As measured, NaCl (Fm-3m) has a volume of 22.43 Å³/atom (diffraction). r2SCAN, at 300 K with vibrations predicts that halite (sodium chloride) has an atomic volume of 22.8 A^3/atom.
Measurements on EuF3 (Pnma) find a volume of 12.74 Å³/atom (diffraction). PBE+D3 gives europium(III) fluoride [Pnma, No. 62] an atomic volume of 13.0 A^3/atom.
In experiments on LaFeO3 (Pnma), the volume is 12.14 Å³/atom (275 K, diffraction). vdW-DF3-opt2 predicts that orthorhombic LaFeO3 [Pnma] has an atomic volume of 11.4 A^3/atom.
Measurements on Cd4As2I3 (Pa-3) find a volume of 30.46 Å³/atom (diffraction). PBE gives Cd4As2I3 [Pa-3, No. 205] an atomic volume of 32.6 A^3/atom.
Experimentally, CaZn2P2 (P-3m1) has a volume of 19.31 Å³/atom (diffraction). PBE0 gives CaZn2P2 [P-3m1] an atomic volume of 19.2 A^3/atom.
In the lab, MgCu2 (Fd-3m) shows a volume of 14.42 Å³/atom (diffraction). r2SCAN+rVV10 predicts that MgCu2 Laves phase has an atomic volume of 13.9 A^3/atom.
Experiment gives MgAg (Pm-3m) a volume of 16.85 Å³/atom (diffraction). optB86b-vdW predicts that CsCl-type MgAg has an atomic volume of 18.0 A^3/atom.
OFR2 gives Heusler Co2FeGe [Fm-3m, No. 225] an atomic volume of 11.4 A^3/atom.
Experiment gives Rb2O (Fm-3m) a volume of 25.52 Å³/atom (diffraction). RPBE gives antifluorite Rb2O [Fm-3m] an atomic volume of 29.4 A^3/atom.
Measurements on BaBr2 (Pnma) find a volume of 33.90 Å³/atom (diffraction). HSEsol predicts that orthorhombic barium bromide has an atomic volume of 33.0 A^3/atom.
As measured, CeTe3 (Ama2) has a volume of 31.13 Å³/atom (diffraction). RPBE gives cerium tritelluride [Cmcm, No. 63] (remark: it relaxed far from the starting structure) an atomic volume of 38.0 A^3/atom.
rev-vdW-DF2 predicts that copper(I) azide [I4_1/a, No. 88] has an atomic volume of 13.2 A^3/atom.
Experiment gives AgTaO3 (R3c) a volume of 12.10 Å³/atom (diffraction). r2SCAN+D3 predicts that silver tantalate [R3c, No. 161] has an atomic volume of 12.0 A^3/atom.
Experiment gives RhSn2 (I4/mcm) a volume of 19.37 Å³/atom (diffraction). r2SCAN gives RhSn2 [I4/mcm, No. 140] an atomic volume of 19.7 A^3/atom.
Measurements on Ca3Cr2Si3O12 (Ia-3d) find a volume of 10.79 Å³/atom (diffraction). BLYP predicts that Ca3Cr2Si3O12 [Ia-3d, No. 230] has an atomic volume of 11.4 A^3/atom.
When FeTe2O5Br (P21/c) is measured, the volume is 16.67 Å³/atom (291 K, diffraction). r2SCAN+U+rVV10 predicts that FeTe2O5Br [P2_1/c, No. 14] has an atomic volume of 16.6 A^3/atom.
Experiment gives CsLu7Se11 (Cmce) a volume of 28.19 Å³/atom (293 K, diffraction). PBE gives CsLu7Se11 [Cmce, No. 64] an atomic volume of 29.1 A^3/atom.
Experimentally, FeO (Fm-3m) has a volume of 10.12 Å³/atom (298 K, diffraction). r2SCAN+U predicts that iron(II) oxide [Fm-3m, No. 225] has an atomic volume of 10.4 A^3/atom.
In the lab, Bi6Cu3S10I (Pnma) shows a volume of 23.98 Å³/atom (296 K, diffraction). rVV10 predicts that Bi6Cu3S10I [Pnma] has an atomic volume of 24.9 A^3/atom.
Experimentally, ZnB12O14(OH)10 (P21/c) has a volume of 8.94 Å³/atom (296 K, diffraction). vdW-DF3-opt2 predicts that ZnB12O14(OH)10 [P2_1/c, No. 14] has an atomic volume of 8.8 A^3/atom.
Experimentally, Mn3Al2Si3O12 (Ia-3d) has a volume of 9.79 Å³/atom (261 K, diffraction). r2SCAN gives Mn3Al2Si3O12 [Ia-3d, No. 230] an atomic volume of 9.8 A^3/atom.
Measurements on Fe (Im-3m) find a volume of 11.73 Å³/atom (diffraction). LAK gives ferrite (iron) an atomic volume of 12.7 A^3/atom.
In the lab, InSb2Se4Br (C2/m) shows a volume of 27.35 Å³/atom (293 K, diffraction). HSE06 gives InSb2Se4Br [C2/m] an atomic volume of 28.5 A^3/atom.
Experimentally, SeO2 (P42/mbc) has a volume of 14.75 Å³/atom (286 K, diffraction). r2SCAN+rVV10 gives selenium dioxide [P4_2/mbc, No. 135] an atomic volume of 14.5 A^3/atom.